Within vdW-DF-cx, elpasolite Cs2NaYF6 (Fm-3m) is found to have a ν_H of 0.247, an aggregate compressional wave velocity V_P of 3.642 km/s, a polycrystalline shear wave velocity of 2.111 km/s and a Debye temperature from elastic wave velocities of 262.5 K.
C15 CaPd2 (Fd-3m) was studied in PBEsol, where its ν_H equals 0.322, its aggregate compressional wave velocity V_P equals 4.695 km/s, its polycrystalline shear wave velocity equals 2.407 km/s and its Debye temperature from elastic wave velocities equals 304.4 K.
In the lab, BaTiO3 (P4mm) shows a Poisson's ratio of 0.3 (ceramic, poled, 5.55 g/cm3), a longitudinal speed of sound of 5470 m/s (298 K, poled ceramic, along poling axis, constant D (piezoelectrically stiffened)) and a transverse speed of sound of 3.03 km/s (density 5.5 g/cm3). Within PBEsol, cubic BaTiO3 is found to have a ν_H of 0.232, an aggregate compressional wave velocity V_P of 7.393 km/s, a polycrystalline shear wave velocity of 4.366 km/s and a Debye temperature from elastic wave velocities of 618.3 K.
rock-salt YSb (Fm-3m, cubic) was studied in optB86b-vdW, where its ν_H equals 0.257, its aggregate compressional wave velocity V_P equals 4.349 km/s, its polycrystalline shear wave velocity equals 2.489 km/s and its Debye temperature from elastic wave velocities equals 267.3 K.
Experiment gives BaZrO3 (Pm-3m) a Poisson's ratio of 0.31 and a Debye temperature of 544 K (from elastic constants, ultrasonic pulse echo). cubic BaZrO3 (Pm-3m, cubic) was studied in PBE, where its ν_H equals 0.243, its aggregate compressional wave velocity V_P equals 6.726 km/s, its polycrystalline shear wave velocity equals 3.917 km/s and its Debye temperature from elastic wave velocities equals 522.3 K.
I4 Sn1 (P-43m, cubic) was studied in r2SCAN+D3(BJ), where its ν_H equals 0.224.
cubic Laves phase SrPd2 was studied in AM05, where its ν_H equals 0.324, its aggregate compressional wave velocity V_P equals 4.171 km/s, its polycrystalline shear wave velocity equals 2.130 km/s and its Debye temperature from elastic wave velocities equals 264.0 K.
Within PBE, Ag1 Pb3 (Pm-3m, cubic) is found to have a ν_H of 0.398, an aggregate compressional wave velocity V_P of 2.328 km/s, a polycrystalline shear wave velocity of 0.960 km/s and a Debye temperature from elastic wave velocities of 106.0 K.
Experimentally, Mg2Sn (Fm-3m) has a Debye temperature of 240 K. antifluorite Mg2Sn was studied in PBEsol, where its ν_H equals 0.231, its aggregate compressional wave velocity V_P equals 4.768 km/s, its polycrystalline shear wave velocity equals 2.820 km/s and its Debye temperature from elastic wave velocities equals 315.8 K.
Measurements on AlSb (F-43m) find a Poisson's ratio of 0.26 (polycrystal, 298 K), a Knoop hardness of 4 GPa, a longitudinal speed of sound of 4.91 km/s, a transverse speed of sound of 2.84 km/s and a Debye temperature of 292 K. AlSb (F-43m) was studied in PBE, where its ν_H equals 0.255, its empirically predicted hardness H_V equals 4.387 GPa, its aggregate compressional wave velocity V_P equals 4.640 km/s, its polycrystalline shear wave velocity equals 2.661 km/s and its Debye temperature from elastic wave velocities equals 282.9 K.
Within PBE, L12 ScIr3 is found to have a ν_H of 0.292, an aggregate compressional wave velocity V_P of 4.886 km/s, a polycrystalline shear wave velocity of 2.648 km/s and a Debye temperature from elastic wave velocities of 354.4 K.
Measurements on MgO (Fm-3m) find a Poisson's ratio of 0.182 (periclase, 298 K, isotropic average from single crystal, ultrasonic interferometry), a longitudinal speed of sound of 9.7 km/s (periclase, 298 K, VRH aggregate from single-crystal moduli), a transverse speed of sound of 6.039 km/s (rock salt, 293 K, Hill average of single-crystal constants, resonance) and a Debye temperature of 940 K (from elastic constants, low-temperature limit). MgO (Fm-3m) was studied in PBE, where its ν_H equals 0.188, its aggregate compressional wave velocity V_P equals 9.453 km/s, its polycrystalline shear wave velocity equals 5.857 km/s and its Debye temperature from elastic wave velocities equals 905.5 K.
Within r²SCAN, Al4Sb3P (P-43m) (on the lattice of Ga4Sb3P) is found to have a ν_H of 0.275, an aggregate compressional wave velocity V_P of 5.396 km/s, a polycrystalline shear wave velocity of 3.005 km/s and a Debye temperature from elastic wave velocities of 334.1 K.
Mn2 Re1 Si1 (Fm-3m, cubic) was studied in PBEsol, where its ν_H equals 0.334, its aggregate compressional wave velocity V_P equals 6.323 km/s, its polycrystalline shear wave velocity equals 3.159 km/s and its Debye temperature from elastic wave velocities equals 466.1 K.
Ac2ZnHg (Fm-3m) was studied in PBEsol, where its ν_H equals 0.305, its aggregate compressional wave velocity V_P equals 2.817 km/s, its polycrystalline shear wave velocity equals 1.492 km/s and its Debye temperature from elastic wave velocities equals 159.9 K.
Within r²SCAN, L12 TiNi3 (Pm-3m, cubic) is found to have a ν_H of 0.283, an aggregate compressional wave velocity V_P of 6.675 km/s, a polycrystalline shear wave velocity of 3.674 km/s and a Debye temperature from elastic wave velocities of 541.4 K.
In the lab, PbS (Fm-3m) shows a Poisson's ratio of 0.27 (polycrystal), a longitudinal speed of sound of 3.77 km/s (galena, mean value for mineral), a transverse speed of sound of 1900 m/s (300 K, ultrasonic pulse-echo) and a Debye temperature of 227 K (cubic, single crystal). Within PBEsol, rock-salt PbS (R3m before relaxation) is found to have a ν_H of 0.269, an aggregate compressional wave velocity V_P of 3.676 km/s, a polycrystalline shear wave velocity of 2.067 km/s and a Debye temperature from elastic wave velocities of 232.1 K.
Experiment gives unstrained ScN (Fm-3m) a Debye temperature of 721 K. cubic ScN (in the HfN lattice) was studied in PBEsol, where its ν_H equals 0.187, its aggregate compressional wave velocity V_P equals 9.839 km/s, its polycrystalline shear wave velocity equals 6.106 km/s and its Debye temperature from elastic wave velocities equals 892.6 K.
CdZrO3 (Pm-3m) was studied in PBEsol, where its ν_H equals 0.337, its aggregate compressional wave velocity V_P equals 6.414 km/s, its polycrystalline shear wave velocity equals 3.181 km/s and its Debye temperature from elastic wave velocities equals 444.4 K.
half-Heusler LiMgBi was studied in optB88-vdW, where its ν_H equals 0.225, its aggregate compressional wave velocity V_P equals 3.494 km/s, its polycrystalline shear wave velocity equals 2.082 km/s and its Debye temperature from elastic wave velocities equals 230.6 K.
In the lab, InP (F-43m) shows a Poisson's ratio of 0.37 (zincblende, single crystal, 300 K, stress and strain within (111) plane, derived from measured elastic constants, ultrasound velocity), a microindentation hardness of 430 kgf/mm², or 4.22 GPa (zinc blende, 20 g load, PMT-3 microhardness tester), a longitudinal speed of sound of 5.13 km/s (zincblende, 300 K), a transverse speed of sound of 3.1 km/s (zincblende, 300 K) and a Debye temperature of 321 K (zincblende, 0 K). zinc-blende InP (F-43m) was studied in PBE+D3(BJ), where its ν_H equals 0.292, its empirically predicted hardness H_V equals 4.744 GPa, its aggregate compressional wave velocity V_P equals 4.757 km/s, its polycrystalline shear wave velocity equals 2.576 km/s and its Debye temperature from elastic wave velocities equals 290.5 K.
Within PBE, Ba1 O6 Pb1 Ti2 (Fm-3m, cubic) is found to have a ν_H of 0.254, an aggregate compressional wave velocity V_P of 6.551 km/s, a polycrystalline shear wave velocity of 3.763 km/s and a Debye temperature from elastic wave velocities of 531.8 K.
Li3NbS4 (P-43m) was studied in PBE, where its ν_H equals 0.244, its aggregate compressional wave velocity V_P equals 3.279 km/s, its polycrystalline shear wave velocity equals 1.909 km/s and its Debye temperature from elastic wave velocities equals 205.1 K.
Within PBE, Cl6 K2 W1 (Fm-3m, cubic) is found to have a ν_H of 0.288, an aggregate compressional wave velocity V_P of 2.569 km/s, a polycrystalline shear wave velocity of 1.401 km/s and a Debye temperature from elastic wave velocities of 153.6 K.
As measured, Sn (I41/amd) has a Poisson's ratio of 0.36. Within PBEsol, simple cubic Sn is found to have a ν_H of 0.384.
Within PBEsol, Br3 Cs1 Pb1 (Pm-3m, cubic) (in the CsPbI3 lattice) is found to have a ν_H of 0.199, an aggregate compressional wave velocity V_P of 1.960 km/s, a polycrystalline shear wave velocity of 1.202 km/s and a Debye temperature from elastic wave velocities of 108.0 K.
ordered Zn0.75Cd0.25Te (P-43m, cubic) was studied in LDA, where its ν_H equals 0.334, its aggregate compressional wave velocity V_P equals 3.683 km/s, its polycrystalline shear wave velocity equals 1.840 km/s and its Debye temperature from elastic wave velocities equals 199.8 K.
Within LDA, ScNiP (F-43m) is found to have a ν_H of 0.272, an aggregate compressional wave velocity V_P of 7.376 km/s, a polycrystalline shear wave velocity of 4.126 km/s and a Debye temperature from elastic wave velocities of 562.7 K.
Measurements on YSn3 (Pm-3m) find a Debye temperature of 210 K (calorimetric). cubic YSn3 was studied in PBEsol, where its ν_H equals 0.352, its aggregate compressional wave velocity V_P equals 3.576 km/s, its polycrystalline shear wave velocity equals 1.708 km/s and its Debye temperature from elastic wave velocities equals 195.8 K.
Experimentally, SrHfO3 (orthorhombic perovskite, Pnma) has a longitudinal speed of sound of 6118 m/s (ceramic, 298 K, 91% dense, ultrasonic pulse-echo), a transverse speed of sound of 3531 m/s (ceramic, 298 K, 91% dense, ultrasonic pulse-echo) and a Debye temperature of 490 K (ceramic, from elastic constants, 91% dense, ultrasonic pulse-echo). Within PBEsol, cubic perovskite SrHfO3 is found to have a ν_H of 0.250, an aggregate compressional wave velocity V_P of 6.420 km/s, a polycrystalline shear wave velocity of 3.707 km/s and a Debye temperature from elastic wave velocities of 511.9 K.
Experiment gives GeTe (R3m) a transverse speed of sound of 1.8 km/s (polycrystal, resonant ultrasound spectroscopy). Experiment gives GeTe (rhombohedral, R3m) a Poisson's ratio of 0.25 (ceramic, 300 K, derived from ultrasonic sound velocities), a longitudinal speed of sound of 3.384 km/s (ceramic, 300 K, ultrasonic flaw detector) and a Debye temperature of 215.3 K (ceramic, 300 K, from elastic constants, derived from ultrasonic sound velocities). Within PBE, cubic GeTe (Fm-3m, cubic) is found to have a ν_H of 0.170, an aggregate compressional wave velocity V_P of 4.144 km/s, a polycrystalline shear wave velocity of 2.613 km/s and a Debye temperature from elastic wave velocities of 285.6 K.
L12 TiPt3 (Pm-3m) was studied in rSCAN, where its ν_H equals 0.305, its aggregate compressional wave velocity V_P equals 4.867 km/s, its polycrystalline shear wave velocity equals 2.579 km/s and its Debye temperature from elastic wave velocities equals 347.2 K.